Simulation summary

Task: estimate the GGA-PBEsol result for Al$_2$PSb (space group Pmc2$_1$, #26) (-1% (001) biaxial strain) (remark: without LO-TO splitting).
Answer: ω$_{max}$(Γ) 427 cm^-1

Q: What does GGA-PBEsol give for PdAg$_8$ (space group I4/mmm, #139) (remark: without LO-TO splitting)?
A: The ω$_{max}$(Γ) is 165 cm^-1.

Task: estimate the PET-OMat-S+D3(BJ) (machine-learned potential) result for In$_2$IClBr$_4$ (space group P1, #1) (remark: without LO-TO splitting).
Answer: ω$_{max}$(Γ) 232 cm^-1

Q: What does GGA-PBEsol give for Ta3NbAs4S4 (space group Pm) (remark: without LO-TO splitting)?
A: The ω$_{max}$(Γ) is 366 cm^-1.

Task: estimate the PET-MAD-S 1.6 (machine-learned potential) result for YSi2 (space group P6/mmm) (-0.8% uniaxial strain along [0001]) (remark: without LO-TO splitting).
Answer: ω$_{max}$(Γ) 396 cm^-1

Task: estimate the PET-OMAD-S (machine-learned potential) result for Mo$_2$TiC$_3$ (space group I4/mmm, #139) (remark: without LO-TO splitting).
Answer: ω$_{max}$(Γ) 669 cm^-1

Task: estimate the r²SCAN result for CsRbLa$_2$O$_4$ (space group P-6m2, #187) (remark: without LO-TO splitting).
Answer: ω$_{max}$(Γ) 435 cm^-1

Q: What does GGA-PBEsol give for LaRhNiZn (space group R3m) (remark: without LO-TO splitting)?
A: The ω$_{max}$(Γ) is 245 cm^-1.

Task: estimate the GGA-PBEsol result for Lu$_2$Ti$_2$O$_7$ (space group C2/m, #12) (under uniaxial strain of +3% in the [001] direction, other dimensions fixed) (remark: without LO-TO splitting).
Answer: ω$_{max}$(Γ) 813 cm^-1

Task: estimate the r²SCAN result for Mg$_2$SSe (space group R-3m, #166) (+0.5% (0001) biaxial strain) (remark: without LO-TO splitting).
Answer: ω$_{max}$(Γ) 348 cm^-1

Q: What does GGA-PBEsol give for TiNbSnC (space group P-6m2, #187) (remark: without LO-TO splitting)?
A: The ω$_{max}$(Γ) is 635 cm^-1.

Task: estimate the r²SCAN result for Rb2SrO2 (space group P-3m1) (remark: without LO-TO splitting).
Answer: ω$_{max}$(Γ) 378 cm^-1

Q: What does GGA-PBEsol give for KRbCa$_2$AsSb (space group P4mm, #99) (remark: without LO-TO splitting)?
A: The ω$_{max}$(Γ) is 211 cm^-1.

Q: What does GAM give for Cs$_2$NaTlF$_6$ (space group Fm-3m, #225) (remark: without LO-TO splitting)?
A: The ω$_{max}$(Γ) is 415 cm^-1.

Q: What does PET-OMat-S (machine-learned potential) give for MgZn$_2$Al$_3$ (space group Cmmm, #65) (at the lattice parameters of MgZn$_2$Ga$_3$) (remark: without LO-TO splitting)?
A: The ω$_{max}$(Γ) is 273 cm^-1.

Task: estimate the HSE06+D3(BJ) result for CeOHI (space group R-3m, #166) (remark: without LO-TO splitting).
Answer: ω$_{max}$(Γ) 1178 cm^-1

Q: What does GGA-PBEsol give for TaVC (space group P31m) (remark: without LO-TO splitting)?
A: The ω$_{max}$(Γ) is 708 cm^-1.

Task: estimate the r2SCAN+D3(BJ) result for CaMgAsCl (space group R-3m) (at 3 GPa) (remark: without LO-TO splitting).
Answer: ω$_{max}$(Γ) 314 cm^-1

Task: estimate the r²SCAN result for Al$_2$Tl$_2$TeSe$_3$ (space group P3m1, #156) (remark: without LO-TO splitting).
Answer: ω$_{max}$(Γ) 346 cm^-1

Task: estimate the r²SCAN result for Fe7Mn (space group Im-3m) (remark: without LO-TO splitting).
Answer: ω$_{max}$(Γ) 312 cm^-1

Q: What does MACE-MPA-0 (machine-learned potential) give for PbRuTeO$_6$ (space group P312, #149) (at p = 10 GPa) (remark: without LO-TO splitting)?
A: The ω$_{max}$(Γ) is 600 cm^-1.

Q: What does r²SCAN give for LN-type ZnTiO$_3$ (-1.5% strain applied along the [0001] axis) (remark: without LO-TO splitting)?
A: The ω$_{max}$(Γ) is 786 cm^-1.

Q: What does rVV10 give for laitakarite (Bi$_4$Se$_2$S) (at p = 3 GPa) (remark: without LO-TO splitting)?
A: The ω$_{max}$(Γ) is 209 cm^-1.

Q: What does GGA-PBEsol give for GeO$_2$ (space group Ibam, #72) (remark: without LO-TO splitting)?
A: The ω$_{max}$(Γ) is 1008 cm^-1.
Experiment gives GeO2 (rutile-type, P42/mnm) a highest zone-centre phonon of 873 cm⁻¹ (300 K, micro-Raman spectroscopy).

Q: What does GGA-PBEsol give for La2NiSn3 (space group Pmm2) (remark: without LO-TO splitting)?
A: The ω$_{max}$(Γ) is 265 cm^-1.

Task: estimate the MACE-MPA-0 (machine-learned potential) result for CaCu4Cd (space group F-43m) (remark: without LO-TO splitting).
Answer: ω$_{max}$(Γ) 219 cm^-1

Task: estimate the GGA-PBEsol result for MnRe$_3$Ga$_4$Si$_4$ (space group I4mm, #107) (-1.5% strain applied along the [110] axis) (remark: without LO-TO splitting).
Answer: ω$_{max}$(Γ) 446 cm^-1

Q: What does GGA-PBEsol give for W$_2$IrRu (space group Cmmm, #65) (remark: without LO-TO splitting)?
A: The ω$_{max}$(Γ) is 210 cm^-1.

Task: estimate the r²SCAN result for Ti$_2$Rh$_4$SiGe (space group Cmmm, #65) (+0.75% (001) biaxial strain) (remark: without LO-TO splitting).
Answer: ω$_{max}$(Γ) 362 cm^-1

Task: estimate the SevenNet-l3i5+D3(BJ) (machine-learned potential) result for CaBi$_2$S$_4$ (space group R-3m, #166) (remark: without LO-TO splitting).
Answer: ω$_{max}$(Γ) 268 cm^-1

Q: What does r²SCAN give for NaSbSe$_2$ (space group R-3m, #166) (at the lattice parameters of NaGdSe$_2$) (remark: without LO-TO splitting)?
A: The ω$_{max}$(Γ) is 186 cm^-1.

Q: What does HSE give for BaAu$_2$P$_4$ (space group Fddd, #70) (remark: without LO-TO splitting)?
A: The ω$_{max}$(Γ) is 470 cm^-1.